| Crystal | Symmetry | Case | Theory | Result | experiment |
|---|---|---|---|---|---|
| thortveitite-type scandium pyrosilicate | - | - | DFT-HSE06 | mean atomic volume 11.5 Å3/atom | volume = 11.47 Å³/atom (diffraction) |
| tetragonal Al3MnRu | P4mm, tetragonal | - | DFT-r2SCAN | bulk elastic modulus 144 GPa | - |
| cubic GaSb4Sn3 | Pm-3m, cubic | - | DFT-r2SCAN | mean atomic volume 27.7 Å3/atom | - |
| rhombohedral MgN5Ta2Ti2 | R-3m, rhombohedral | - | DFT-r2SCAN | shear elastic modulus 181 GPa; Young's modulus 447 GPa | - |
| ZrNbCuSi2As2 | P4/nmm | - | DFT-r2SCAN | mean atomic volume 16.2 Å3/atom | - |
| CaHgO2 | R-3m | temperature: 300, grain: 20 | DFT-r2SCAN | largest principal value of the r2SCAN BTE lattice thermal conductivity tensor at 300 K 19.51 W m⁻¹ K⁻¹; average lattice thermal conductivity κL at 300 K without isotope scattering (Boltzmann transport equation, r2SCAN) 16.02 W m⁻¹ K⁻¹; Γ_4ph/Γ_total of heat-carrying phonons at 300 K (r2SCAN, BTE) 8.1 %; phonon mean free path at which the normalized cumulative κL reaches 0.5 (BTE with r2SCAN, T = 300 K) 44.2 nm; κ_lat along the a axis at 300 K from the phonon Boltzmann equation in r2SCAN 13.90 W m⁻¹ K⁻¹; phonon thermal conductivity along b at 300 K from r²SCAN Boltzmann transport calculations 13.90 W m⁻¹ K⁻¹ | - |
| BiAs | Pnma | - | HSE06+D3 | net magnetization 0.00 μB/atom | - |
| triclinic Ba2Bi2F34Mg11Tl2 | P-1, triclinic | temperature: 300 | Boltzmann equation in r2SCAN | average lattice thermal conductivity at 300 K from the Boltzmann transport equation with r2SCAN 1.29 W m⁻¹ K⁻¹; lowest directional κL at 300 K (r2SCAN, phonon BTE) 1.17 W m⁻¹ K⁻¹; κL,max/κL,min at 300 K (r2SCAN, BTE) 1.17; mean relative phonon linewidth at 300 K (r2SCAN) 4.1 %; relative coherence contribution to the lattice thermal conductivity at 300 K (BTE, r2SCAN) 54.19 % | - |
| Hf5Si3 | P63/mcm | spin-orbit: if heavy | Eliashberg theory (on r2SCAN's linear response, with PBEsol's spin-orbit correction) | superconducting critical temperature Tc from the isotropic Eliashberg equations 0.0 K; Tc (anisotropic Eliashberg, r2SCAN, any SOC correction included) 0.0 K; λ 0.28; logarithmic moment ω_log of the Eliashberg spectral function at the r2SCAN level, after any spin-orbit correction 15.9 meV; Sommerfeld coefficient γ (r2SCAN, SOC-corrected where applicable) 8.90 mJ/(mol K²); electron–phonon coupling constant times mean square phonon energy (r2SCAN, including any spin–orbit correction) 116 meV² | - |
| rhombohedral Cl2S4Sc5 | R-3m, rhombohedral | - | DFT-r2SCAN | formation energy -2.15 eV/atom | - |
| tetragonal phosphoryl nitride (PON) | I4_1/a, tetragonal | - | DFT-r2SCAN | bulk elastic modulus 17 GPa | PON (cristobalite-type, I-42d): bulk modulus = 80 GPa (298 K, rough Birch-Murnaghan fit to all P-V data, including above the 12-20 GPa transition, synchrotron X-ray diffraction compression) |
| cubic Ba6CeO8 | Fm-3m, cubic | - | DFT-HSE06 | computed minimum vertical gap between the valence and conduction bands 4.22 eV | - |
| orthorhombic strontium gallate (SrGa2O4) | Pmmn, orthorhombic | - | DFT-r2SCAN | net magnetization 0.00 μB/atom | - |
| monoclinic Al3Mn4Si5 | P2, monoclinic | - | DFT-r2SCAN | bulk elastic modulus 127 GPa | - |
| cubic BaMnO6PbTc | F-43m, cubic | - | SCAN | density 8.13 g/cm^3 | - |
| CaIn2Te3 | P-3m1 | - | r2SCAN+rVV10 | formation energy -0.87 eV/atom | - |